Formula, Space group, System, Functional, Result, observed
Zr2SeS3, Imm2, interstitial Ag (Ag_i), r²SCAN+rVV10, effective volume of one added silver atom 12.3 Å3; change in total magnetization of the cell upon insertion of one Ag atom 0.00 Bohr magnetons, -
silver tricyanomethanide, Ima2, -, HSE, calculated energy band gap 4.67 eV, -
NbNi6Al, P63/mmc, "(10-10) surface, no spin", r²SCAN, surface energy γ 2.51 J/m², -
Ba32Y16CuO48F15, Cm, -, r²SCAN, net magnetic moment μ 0.00 μB/atom, -
CuAl3Si2O9, Cm, -, rev-vdW-DF2, energy barrier for interlayer sliding 1.32 meV/Å^2; interlayer slip barrier (harder-to-shear interface if there are two) 1.32 meV/Å^2, -
MgInO(PO4), Pnma, -, r²SCAN+rVV10, elastic shear modulus 50 GPa; Young's modulus 129 GPa, -
BeAl2SiN4, I-42m, interstitial Cu, "the study of a defect (r²SCAN, against HSE06's band edges)", "E_form (mid-gap Fermi level, growth conditions favoring the defect) 2.84 eV; interstitial incorporation energy of copper from its elemental phase, with the Fermi level at the centre of the band gap 2.84 eV", -
ytterbium trialuminide, P6_3/mmc, -, r²SCAN, elastic shear modulus 50 GPa; Young's modulus 122 GPa, "YbAl3 (Pm-3m): shear modulus = 73.6 GPa (polycrystal, 295 K, resonant ultrasound spectroscopy), Young's modulus = 174 GPa (polycrystal, hot-pressed, resonant ultrasound spectroscopy)"